First-principles data

## trigonal ScHfTaO6 (space group P321)
r2SCAN results
ρ_calc: 7.82 g/cm3
energy relative to competing phases: 53 meV/atom
E_coh per atom: 7.47 eV atom⁻¹

## monoclinic Cd3ReO6 (space group P21/c)
r2SCAN results
maximum on-site magnetic moment: 0.40 μB
magnetic polarization J: 0.00 T
lowest energy among non-FM spin configurations, referenced to FM: -2 meV per magnetic atom

## alpha-ZnP2, start: r²SCAN
G0W0 from r2SCAN results
minimum over k of E_c(k) − E_v(k) in r2SCAN-based G0W0: 2.39 eV
energy of the minimum direct gap above E_g in r²SCAN-based G₀W₀: 0.13 eV
experimental value: smallest direct gap 2.46 eV (optical spectra)

## PbFCl-type SrIF, (001) surface
r2SCAN+rVV10 results
surface energy γ: 0.1 J/m²

## tetragonal Ho8Cr7TaO32 (space group I-42m)
r2SCAN+U results
remark: 4f moments left out
net magnetization: 0.1 μB/atom

## monoclinic La5Ga (space group C2/m)
r2SCAN results
B_0: 28 GPa

## orthorhombic Ca3In2As4 (space group Pnnm)
r2SCAN results
ρ_calc: 4.63 g/cm3
energy relative to competing phases: -17 meV/atom
E_coh per atom: 3.54 eV atom⁻¹
experimental value: Ca3In2As4 (orthorhombic): density 4.69 g/cm³ (calculated from X-ray cell)

## hexagonal ScAlCO (space group P63mc), (10-10) surface
band alignment in G0W0 (on r2SCAN's bands) results
G₀W₀ ionization energy (IE) of the lowest-energy facet: 4.87 eV
G0W0 electron affinity: 2.29 eV